{"compound": "baddeleyite-type NbNO", "system": "+3% biaxial strain in the (001) plane, other dimensions held", "method": "HSE06@PBE", "calculated direct band gap [eV]": 3.106, "experiment": "NbNO (P21/c): band gap 2.1 eV (film)"}
{"compound": "HfRu2N3", "space_group": "P-3m1", "method": "GGA-PBEsol", "E_f [eV per atom]": -0.4}
{"compound": "Pb5SnS4Se2", "space_group": "P1", "method": "r²SCAN", "remark": "doubtful: the gap is so narrow that the bands may be inverted", "m_e* [mₑ]": 0.13}
{"compound": "ZrS2", "system": "two-dimensional structure, -1.5% biaxial strain in its plane", "method": "PET-OMat-S+D3(BJ) (machine-learned potential)", "remark": "without LO-TO splitting", "ω_max(Γ) [1/cm]": 373}
{"compound": "SrHfO3", "space_group": "P4mm", "method": "GGA-PBEsol", "theoretical density [g/cm3]": 7.515, "mean NN distance [Å]": 2.176, "lattice constant a [Å]": 4.102, "lattice parameter c [Å]": 4.125, "Hf-site bond length averaged over the 6 nearest neighbours [Å]": 2.057, "experiment": "SrHfO3 (perovskite): density 7.74 g/cm³ (from unit-cell volume)"}
{"compound": "sphalerite ZnTe", "system": "-1% biaxial strain in the (001) plane", "method": "PBE+D3", "total energy per atom referenced to zero strain [meV atom⁻¹]": 1.151, "mean in-plane normal stress in the tension-positive convention [GPa]": -0.653}
{"compound": "B5NP4", "space_group": "Cm", "system": "-3% uniaxial strain along [010]", "method": "HSE06@PBE", "calculated direct band gap [eV]": 1.854}
{"compound": "wurtzite MgTe", "space_group": "P63mc", "method": "GW (G0W0@LDA)", "calculated direct band gap [eV]": 3.435, "experiment": "band gap 3.49 eV (β, wurtzite, direct)"}
{"compound": "Cu3In", "space_group": "P-3m1", "system": "at 6 GPa", "method": "WC", "remark": "doubtful", "D(E) averaged from about 0.2 eV below to about 0.2 eV above E_F [states/eV per atom]": 0.288}
{"compound": "ramsdellite MnO2", "space_group": "Pnma", "system": "+3% biaxial strain in the (001) plane", "method": "GGA-PBE", "magnetization M [μB/atom]": 0.0}
{"compound": "B2NAs", "space_group": "P3m1", "system": "on the lattice of B2NP", "method": "DFT-LDA", "D(E) averaged from about 0.2 eV below to about 0.2 eV above E_F [states/eV per atom]": 0.074, "shear modulus (VRH average) [GPa]": 177.5, "Hill Young's modulus E_H [GPa]": 439.9, "C11 [GPa]": 488.7, "C12 [GPa]": 151.7, "C13 [GPa]": 127.2}
{"compound": "MoCoP2", "space_group": "P-3m1", "method": "GGA-PBE", "E_f [eV per atom]": -0.6}
{"compound": "BaSr3Cr4O12", "space_group": "P1", "method": "r²SCAN", "magnetization M [μB/atom]": 0.4}
{"compound": "tetragonal PbTiO3", "space_group": "P4mm", "method": "GGA-PBE", "ΔE relative to Pm-3m [meV atom⁻¹]": -41.22}
{"compound": "TiCoSi", "space_group": "P-62m", "system": "-0.75% uniaxial strain along [0001]", "method": "GGA-PBEsol", "D(E) averaged from about 0.2 eV below to about 0.2 eV above E_F [states/eV per atom]": 0.752, "total energy per atom referenced to zero strain [meV atom⁻¹]": 0.663, "applied uniaxial stress (σ > 0 for tension) [GPa]": -1.627}
{"compound": "Sn4S5Se3", "space_group": "P3m1", "method": "PET-OMat-S+D3(BJ) (machine-learned potential)", "E_f [eV per atom]": -0.5}
{"compound": "HfSe2", "space_group": "I-42d", "method": "GGA-PBEsol", "remark": "doubtful: it relaxed to a cell whose proportions differ from the given one's by over 8%", "K_0 [GPa]": 15}
{"compound": "GeC", "space_group": "P6_3/mmc", "method": "PET-OMAD-S (machine-learned potential)", "remark": "doubtful: it includes the strain energy of another functional's geometry", "ΔE relative to Imm2 [meV atom⁻¹]": 437.0}
{"compound": "ZrSnS4", "system": "two-dimensional structure, +3% uniaxial strain in its plane, at right angles to a shortest lattice vector, other dimensions held", "method": "PET-MAD-S 1.6+D3(BJ) (machine-learned potential)", "remark": "without LO-TO splitting", "ω_max(Γ) [1/cm]": 345}
{"compound": "W2MoO9", "space_group": "Cmmm", "system": "-2% uniaxial strain along [010]", "method": "PET-MAD-S 1.6 (machine-learned potential)", "total energy per atom referenced to zero strain [meV atom⁻¹]": 6.762, "applied uniaxial stress (σ > 0 for tension) [GPa]": -7.482}
{"compound": "HgPbSe2", "space_group": "P3m1", "method": "GGA-PBE", "remark": "without LO-TO splitting", "ω_max(Γ) [1/cm]": 157}
{"compound": "RbCs3BrICl2", "space_group": "P4/mmm", "method": "PET-OMat-S (machine-learned potential)", "K_0 [GPa]": 10}
{"compound": "Mg2SnSiO6", "space_group": "R3", "method": "r²SCAN", "calculated direct band gap [eV]": 4.133}
{"compound": "YSc2In2N5", "space_group": "Amm2", "method": "GGA-PBEsol", "E_f [eV per atom]": -1.1}